First-principles data

[r2SCAN+U] monoclinic K₂Mn₃V₂O₈(OH)₂ (C2/m, #12): net magnetization = 0.00 Bohr magnetons per atom
[HSE] CsNaH2 (P4/nmm): theoretical smallest direct gap = 4.06 eV
[r2SCAN+rVV10] triclinic BeHPO₄·5H₂O (P1, #1): volume = 9.8 Å³/atom
[r2SCAN+U] tetragonal Ba₂MnSbO₆ (I4/mmm, #139): density = 6.74 g/cm³
[r2SCAN+rVV10] TlAuBr2Cl2 (C2/c): net magnetization = 0.00 Bohr magnetons per atom
[PBEsol+U+V] RbLiOs2O6 (P63/mmc), element: Os: average Hubbard interaction ⟨U⟩ by the linear-response (LR) method = 4.79 eV, average metal–ligand intersite Hubbard V from linear response = 1.30 eV, fraction of d character at the top of the valence band in PBEsol+U+V = 35 %
[r2SCAN+D4] tetragonal HfONH (P4̄2₁m, #113): volume = 8.8 Å³/atom
[r²SCAN] cubic V₆NiSn (Pm3̄, #200): largest atom-resolved magnetic moment = 0.46 μB, saturation magnetic polarisation Js = 0.40 T, Fermi-level spin polarization magnitude = 21 %, min(E_non-FM) − EFM = 10 meV per magnetic atom
[r2SCAN+rVV10] orthorhombic V₂MoO₆F₄ (Fmm2, #42): formation energy from the elements = -2.44 eV per atom
[r²SCAN] monoclinic LiVO3 (C2/c): formation energy from the elements = -2.53 eV per atom
[r²SCAN] cubic K₃NbS₄ (I4̄3m, #217): formation energy from the elements = -1.43 eV per atom
[r²SCAN] tetragonal ZrCd₂Tl(110) slab (P4/mmm, #123): E_surf = 1.20 J/m^2
[r²SCAN] TiMnCoSi (F-43m): density = 6.89 g/cm³, cohesive energy of the solid = 4.87 eV per atom
[r2SCAN+rVV10] Rb2SiSeS2 (C2/m): theoretical band gap Eg = 2.88 eV
[r²SCAN] tetragonal CaFe₂Si₂ (I4/mmm, #139): density = 4.42 g/cm³, density of states at the Fermi energy = 0.39 per eV per atom
[HSE] tetragonal Li₂CuAlP₂ (P4̄m2, #115): theoretical smallest direct gap = 1.74 eV
[r²SCAN] rhombohedral ThTa₄C₅ (R3̄m, #166), spin-paired calculation: volume = 12.3 Å³/atom
[r2SCAN+rVV10] AgAc2O4 (I4/mmm): formation energy from the elements = -2.57 eV per atom
[GGA-PBEsol] tetragonal LiZrNi₂H₅ (P4/mmm, #123): net magnetization = 0.00 Bohr magnetons per atom
[HSE] I7Cl (P1): theoretical band gap Eg = 1.92 eV
[r2SCAN+rVV10] orthorhombic Rb₂CrMnAs₂ (Pccm, #49): net magnetization = 0.00 Bohr magnetons per atom
[GGA-PBE] beta-ZrPt: net magnetization = 0.00 Bohr magnetons per atom
[r2SCAN+D4] Ag2PS3 (P-31m): density = 4.23 g/cm³, E_compound − E_competing phases = 76 meV atom⁻¹
[GGA-PBEsol] full-Heusler Ni₂TiSn: net magnetization = 0.00 Bohr magnetons per atom
[r2SCAN+U] orthorhombic iron(III) antimonate (Cmmm, #65): bulk modulus K = 203 GPa
[r²SCAN] trigonal Cs₂BaTe₂ (P3̄m1, #164): density = 4.30 g/cm³, E_compound − E_competing phases = 106 meV atom⁻¹, cohesive energy of the solid = 3.08 eV per atom
[HSEsol] rhombohedral Zr₂BrCl₃ (R3m, #160): theoretical smallest direct gap = 1.40 eV, density = 4.39 g/cm³, E_compound − E_competing phases = 1 meV atom⁻¹
[r2SCAN+U] LaFeO3 (Im-3): volume = 12.2 Å³/atom; vs measured: LaFeO3 (Pnma): volume 12.10 Å³/atom (50 K, diffraction)
[GGA-PBE] Sc6CoSn2 (P-62m): net magnetization = 0.00 Bohr magnetons per atom
[r²SCAN] Eu2ZnH4Cl2 (P3): formation energy from the elements = -1.13 eV per atom
[r2SCAN+U] tetragonal LaVO4 (I41/amd): volume = 15.2 Å³/atom; vs measured: LaVO4 (P21/c): volume 13.90 Å³/atom (293 K, diffraction)
[GGA-PBE] orthorhombic terbium metaborate (Ibam, #72): volume = 10.1 Å³/atom; vs measured: TbB3O6 (C2/c): volume 9.72 Å³/atom (293 K, diffraction)